DFT results

malayaite (SnCaSiO$_{5}$) was studied in rev-vdW-DF2, where its enthalpy of formation equals -2.7 eV atom⁻¹.
Al$_{2}$MgO$_{4}$ spinel was studied in HSE06, where its Θ$_{D}$ equals 858 K. When Al2MgO4 (Fd-3m) is measured, the Debye temperature is 887 K (spinel, from elastic constants).
C40 CrSi$_{2}$ was studied in PBE0, where its length of lattice vector a equals 4.346 angstrom and its cell parameter along the c axis equals 6.276 angstrom. In the lab, it shows a = 4.428, c = 6.369 Å (hexagonal CrSi2 type, 300 K).
Within revPBE+D3, rock-salt SrTe (Fm$\bar{3}$m) is found to have an enthalpy of formation of -1.8 eV atom⁻¹.
Within vdW-DF3-opt2, GaBa$_{2}$Se$_{4}$ (P2$_{1}$/c) is found to have an enthalpy of formation of -1.5 eV atom⁻¹.
EuLiPSe$_{4}$ (Ama2) was studied in RPBE (remark: it relaxed far from the starting structure), where its spin magnetic moment of Eu equals 6.81 Bohr magnetons.
KYbSiS4 (P21) was studied in vdW-DF-cx, where its spin magnetic moment of Yb equals 0.54 Bohr magnetons.
Within PBE, orthorhombic CaCl$_{2}$ (Pnnm) is found to have an enthalpy of formation of -2.5 eV atom⁻¹. Experiment gives it a formation enthalpy of -795.4 kJ/mol (298 K).
rock-salt NaH was studied in PBE0, where its enthalpy of formation equals -0.2 eV atom⁻¹. In the lab, NaH (Fm-3m) shows a formation enthalpy of -13.7 kcal/mol (rock-salt, 298 K).
Within revPBE, Ru2TiSi (Fm-3m) is found to have an atomic volume of 14 Å^3/atom.
Within r2SCAN+rVV10, gray antimony (Sb) is found to have a length of lattice vector a of 4.328 angstrom and a cell parameter along the c axis of 11.342 angstrom. As measured, it has a = 4.307, c = 11.273 Å (A7, 299 K).
Within HSE06, Tl2O (R-3m) is found to have a calculated energy gap of 1.2 eV.
Within revPBE, Ga$_{4}$Mn (Im$\bar{3}$m) is found to have an atomic volume of 18 Å^3/atom.
AgIO$_{3}$ (Pca2$_{1}$) (at the r2SCAN+rVV10 geometry) was studied in HSE06 with spin-orbit coupling, where its calculated smallest direct gap equals 3.84 eV. In experiments on it, the band gap is 3.4 eV (approximate value).
Within r2SCAN, Cd$_{12}$Ge$_{17}$B$_{8}$O$_{58}$ (P$\bar{4}$) is found to have a calculated energy gap of 2.6 eV. Experimentally, Cd12Ge17B8O58 (phase not stated) has a band gap of 4.27 eV (powder).
Within BEEF-vdW, A15 SnV$_{3}$ is found to have an atomic volume of 15 Å^3/atom. Experiment gives it a volume of 15.39 Å³/atom (diffraction).
Within r2SCAN+D4, SnP$_{2}$S$_{6}$ (R3) is found to have a length of lattice vector a of 6.023 angstrom and a cell parameter along the c axis of 19.607 angstrom. In the lab, it shows a = 5.999, c = 19.424 Å (layered rhombohedral R3, hexagonal setting).
Rh (Fm$\bar{3}$m) was studied in PBE0, where its Θ$_{D}$ equals 524 K. Experimentally, it has a Debye temperature of 480 K (fcc).
Within G₀W₀@HSE06, sphalerite-type CdTe (at the r2SCAN+rVV10 geometry) is found to have a calculated smallest direct gap of 1.97 eV. As measured, it has a band gap of 1.5 eV (zinc blende).
Within B3LYP, FeV2O4 (Fd-3m) is found to have a spin magnetic moment of Fe of 3.36 Bohr magnetons and a spin magnetic moment of V of 1.58 Bohr magnetons. Experiment gives it an ordered moment of 0.85 μB (spinel, for V).
Within r2SCAN0, B2 AgMg is found to have an atomic volume of 18 Å^3/atom. Experimentally, AgMg (Pm-3m) has a volume of 18.00 Å³/atom (diffraction).
FeNaO$_{2}$ (Pna2$_{1}$) was studied in r2SCAN, where its calculated energy gap equals 2.7 eV.
Within HSE06+D3, layered perovskite RuSr$_{2}$O$_{4}$ is found to have a rigidity modulus μ of the isotropic aggregate of 82.2 GPa, a polycrystalline Young's modulus E of 210 GPa, an isotropic Poisson ratio ν of 0.275, a stiffness matrix element C11 of 331 GPa, a stiffness matrix element C12 of 79.1 GPa and a stiffness matrix element C13 of 74.9 GPa. In the lab, it shows a shear modulus of 66.79 GPa (single crystal, 295 K), a C11 of 235 GPa (single crystal, 4 K, pulse-echo ultrasound), a C12 of 128 GPa (single crystal, 4 K, pulse-echo ultrasound) and a C13 of 71 GPa (300 K, resonant ultrasound spectroscopy).
Within BLYP, CaTa4O11 (P6322) is found to have a static relative permittivity of 51. Measurements on CaTa4O11 (P6322) find a static permittivity of 52.3 (along c, LCR meter).